Computed values

According to r²SCAN, Cu3Al (R-3m) has a density of states within about 0.4 eV of the Fermi level of 0.291 states/eV per atom and a highest zone-centre vibration of the computed cell of 307.8 cm⁻¹.

At the PBEsol level, Bi2CdSrCs2 (P-4m2) (in the unit cell of Cs2SrMgBi2) shows a lowest optical phonon at the zone centre (negative if imaginary) of 38.60 cm⁻¹.

According to PBEsol, Pd2Nb (I4/mmm) has a resistivity times mean free path, ρλ (in the basal plane) of 12.83 10⁻¹⁶ Ω m² and a resistivity times mean free path, ρλ (along c) of 10.62 10⁻¹⁶ Ω m².

According to r²SCAN, AgYSe2 (P-3m1) has a lowest optical phonon at the zone centre (negative if imaginary) of 39.76 cm⁻¹, a mean electronic relative permittivity of 8.451 and a long-wavelength refractive index (mean over directions) of 2.907.

At the LDA level, Si5C3 (R3m) (+2% uniaxial strain along [0001], other dimensions held) shows a density of states within about 0.2 eV of the Fermi level of 0.175 states/eV per atom.

According to LDA, RuNb3 (Fm-3m) (remark: doubtful: differences from other cells or methods may come from unequal k-meshes, smearings or other settings) has a lowest optical phonon at the zone centre (negative if imaginary) of 201.0 cm⁻¹.

At the AM05 level, RhCaN (P4_2/mmc) shows a volume of 15.8 Å³ per atom.

According to HSE06, RbNa2AuO2 (Pnnm) has a theoretical smallest direct gap of 3.482 eV.

At the PET-OMAD-S (machine-learned potential) level, Mg2CaSr3 (P4/mmm) shows an elastic constant C44 of 16.43 GPa, a Poisson's ratio (Hill average) of 0.255, a longitudinal speed of sound in a polycrystal of 3.467 km/s, a transverse speed of sound in a polycrystal of 1.989 km/s and an elastic Debye temperature of 194.1 K.

At the PBEsol level, MoVN2 (Amm2) shows an energy of formation of -0.97 eV per atom.

At the PBEsol+D3(BJ) level, zinc-blende cadmium telluride (uniaxial [001] strain of +1%) shows a volume of 33.0 Å³ per atom. Experimentally, unstrained CdTe (F-43m) has a volume of 34.01 Å³/atom (diffraction).

At the PBEsol level, MoCo2Nb2Ta (Cmmm) (in the unit cell of TaNb2W2Mo) shows a net moment of 0.37 μB per atom.

According to DD-RSH-CAM+SOC, calcium oxide (P4_2/mnm) has a theoretical smallest direct gap of 6.434 eV. As measured, CaO (phase not stated) has a smallest direct gap of 6.88 eV (2 K, at X).

At the SCAN level, Al4W3VNb4 (P2/m) shows a density of states within about 0.4 eV of the Fermi level of 0.671 states/eV per atom.

According to r²SCAN, Ru3W2Ta4 (P-3m1) has a density of states within about 0.2 eV of the Fermi level of 0.877 states/eV per atom.

At the revM06 level, AlGaB2P4 (Amm2) (-2% (001) biaxial strain) shows a theoretical band gap of 2.39 eV.

At the AM05 level, Cu2Pt2Ba (I4/mmm) shows a volume of 19.3 Å³ per atom.

At the PET-MAD-S 1.6 (machine-learned potential) level, ZrHf2N2 (R-3m) shows a lowest optical phonon at the zone centre (negative if imaginary) of 91.60 cm⁻¹.

At the HSE06 level, Co4CuNb (F-43m) shows a density of states within about 0.2 eV of the Fermi level of 0.482 states/eV per atom, a spin polarisation near the Fermi level of -44.83 % and a largest spin moment on one atom of 2.029 μB.

At the optB86b-vdW level, In3ZrHfMg (I4/mmm) (remark: doubtful: it includes the strain energy of another functional's geometry) shows an energy of mixing from MgHf2In3 and MgZr2In3 in the P4/mmm structure of -0.390 meV/atom.

At the LDA level, chalcopyrite CuInS2 (I-42d) (+3% biaxial strain in the (001) plane) shows an energy relative to the unstrained cell of 7.890 meV/atom and a mean in-plane stress, positive in tension of 2.172 GPa.

According to DSH, IrNaSe2 (P-3m1) has a theoretical smallest direct gap of 2.128 eV.

At the HLE16 level, InPtZrLi (F-43m) shows a mean electron mass of 0.81 electron masses.

At the r²SCAN level, ZnMoNbTi (P4mm) (uniaxial [001] strain of -1%) shows a mean transverse strain of 0.276 %.